Simulation summary

DFT (PBEsol) gives PdNiAs in P-62m a volume of 13.5 Å³ per atom.
In the lab, unstrained CrSi2 (P6422) shows a volume of 12.02 Å³/atom (diffraction). DFT (PBEsol) predicts that CrSi2 in Fddd (+3% biaxial strain in the (001) plane) has a volume of 12.0 Å³ per atom.